Ga7Te10 (R32) by DFT-r2SCAN → formation energy from the elements -0.41 eV atom⁻¹ [measured: formation enthalpy = -958 kJ/mol, or -0.584 eV per atom (relying on a tabulated enthalpy of Ga₂Te₃, at 298 K, by the electromotive force method)]
Ba2LaBiO6 (C2/m) by DFT-r2SCAN → volume 17.1 Å3/atom
Sr11LaFe6Mo6O36 (P1) by r2SCAN+U → total magnetic moment per atom 0.15 Bohr magnetons per atom
CrSiTe3 (R-3) by r2SCAN+rVV10 → exfoliation energy 17.4 meV/Å²
Be15GaSn16P32 (P-4) by HSEsol → volume 19.5 Å3/atom
ScPd6Sn (P4/mmm), (100) face by DFT-r2SCAN → γ_surf 1.50 J m-2
Fe21Al2B6 (Fm-3m), interstitial H by DFT-r2SCAN → binding energy of a single interstitial H atom -0.37 eV, volume occupied by a single inserted H atom 3.4 Å3, change in total cell magnetisation on addition of one hydrogen atom 0.39 Bohr magnetons, decrease in total magnetic moment on adding one H atom -0.39 Bohr magnetons
SrNb2O4 (Pbcm) by r2SCANh → total magnetic moment per atom 0.00 Bohr magnetons per atom